Simulation summary

TaGeSi [I4mm, #107] | hybrid DFT (HSE06) | average DOS within approximately ±0.2 eV of the Fermi level 0.223 states/eV per atom | mean Fermi speed 9.507 10⁵ m/s
Al [Fm-3m] | BEEF-vdW | average DOS within approximately ±0.2 eV of the Fermi level 0.384 states/eV per atom | mean Fermi speed 14.80 10⁵ m/s | direction-averaged Drude plasma frequency 12.34 eV | ⟨ρλ⟩ (orientational average) 5.071 10⁻¹⁶ Ω m²; vs experiment: plasma energy = 15.2 eV (from fit of measured dielectric function to free-electron model, optical), product of resistivity and mean free path = 7.6 10⁻¹⁶ Ω m² (single crystal, by Fuchs' model, residual resistivity against thickness)